With band alignment in G0W0 (on r2SCAN's bands), we obtain for the MgSbF5 (0 1 0) surface (space group P2_1/c, No. 14) (remark: about 1.0 eV more on a face of like energy) an ionisation energy by G0W0 of 7.78 eV and an electron affinity by G0W0 at the most stable face of 0.15 eV.
With r2SCANh, we obtain for Zn16ZrTi7O32 (space group C2, No. 5) a formation energy of -2.40 eV/atom.
Calculations on interstitial He in Ga2BiP (space group I-42d) with r2SCAN+rVV10 yield a binding energy of one added He atom of -0.70 eV, a volume that one added He atom takes up of 4.1 Å³ and a change of the cell's net moment with one He atom added of 0.00 μB.
Calculations on Bi on Te's site in V2Te2O9 (space group Fdd2) with r2SCAN, against HSE06's band edges yield a defect's donor level, below the conduction-band bottom of 2.56 eV, a defect's acceptor level, above the valence-band top of 1.03 eV and a defect's deepest level, from the nearer band edge of 1.03 eV.
Calculations on SrBiO2Cl (space group Cmcm, No. 63) with G0W0@r2SCAN yield a computed band gap by G0W0 of 5.30 eV. In experiments on SrBiO2Cl (Cmcm), the band gap is 3.5 eV (powder).
Calculations on Ti3NbN2 (space group Cmcm) with r²SCAN yield a volume of 12.6 Å³/atom.
Calculations on the (001) surface of Ho5Ni2Bi (space group I4/mcm) with r²SCAN (remark: on the Ho side of (001), C next to Ho, H to Ho and Ni) yield a barrier to splitting adsorbed CH4 in r2SCAN of 0.86 eV, a barrier to splitting gaseous CH4 in r2SCAN of 0.765 eV, an energy of CH4's fragments side by side in r2SCAN of -0.77 eV and a transition-state energy for splitting CH4 in r2SCAN of 0.77 eV.
Calculations on Li3PaSe4 (space group P2/c) with an optimally tuned hybrid (PBE-based) yield a tuned share of exact exchange at short range of 34.1 % and a spread of the Wannier function that it's tuned on of 2.47 Å².
With r²SCAN, we obtain for the Ni25Si9 (0001) surface (space group P-3, No. 147) (without spin polarization) a surface energy of 2.25 J/m2.
Calculations on the ScFeAl (1 0 0) surface (space group Amm2, No. 38) with r²SCAN (remark: on the Sc side of (100), next to Al and Sc) yield an energy of CH4's fragments side by side in r2SCAN of -0.17 eV.
Calculations on the (011) surface of MgTeO4 (space group P21/c) with r2SCAN+rVV10 yield a semilocal ionisation energy of 8.28 eV and a semilocal electron affinity of 5.82 eV.
Calculations on the (0 1 0) surface of PtGe2 (platinum digermanide) (space group Pnnm, No. 58) with r²SCAN yield a surface energy of 1.18 J/m2.
With r2SCAN+U, we obtain for a neutral Mo vacancy in LiMo2O4 (space group Imma) (Mo-rich) a formation energy of 2.21 eV.
With r2SCAN+rVV10, we obtain for the (101) surface of Al11O15N (space group P1) a surface energy of 2.22 J/m2.
Calculations on the Zr6CoAs2 (10-10) surface (space group P-62m, No. 189) (without spin polarization) with r2SCAN+rVV10 yield a surface energy of 1.86 J/m2.
With r2SCAN+rVV10, against HSE06's band edges, we obtain for Cl at an interstitial site in Ag2CdSnSe3S (space group Cm, No. 8) a defect's donor level, below the conduction-band bottom of 0.36 eV, a defect's acceptor level, above the valence-band top of 0.46 eV and a defect's deepest level, from the nearer band edge of 0.36 eV.
With HSEsol, we obtain for LuBi7Zn16V8O48 (space group P1, No. 1) a computed band gap with spin-orbit coupling of 4.08 eV, a density of 6.36 g/cm³ and an energy above competing phases of 22 meV/atom.
With r²SCAN, we obtain for Ho3Ag4Sn4 (space group Immm, No. 71) a volume of 22.9 Å³/atom.
With r²SCAN, we obtain for CaZn2F6 (space group Pbcn, No. 60) a density of 4.33 g/cm³, an energy above competing phases of 10 meV/atom and a cohesive energy of 4.25 eV/atom.
With the study of adsorption in HSE06+D4 (starting from r2SCAN's structures), we obtain for the (310) surface of YZr4N4 (space group I4/m) an adsorption energy of H by HSE06+D4 of -0.87 eV, an adsorption energy of Cl by HSE06+D4 of -2.95 eV and an adsorption energy of H less that of Cl by HSE06+D4 of 2.08 eV.
With r2SCAN0, we obtain for Ba9Ca17MgO27 (space group P3m1, No. 156) a computed band gap of 4.85 eV.
Calculations on Sc5Ir4Ge10 (space group P4/mbm, No. 127) with r²SCAN yield a magnetic moment of 0.00 μB/atom.
Calculations on CdZnGe2As4 (space group I-4) with r²SCAN yield a volume of 23.9 Å³/atom.
With r²SCAN, we obtain for the Ti2NbO6 (21-31) surface (space group P-31m, No. 162) a work function of 4.32 eV.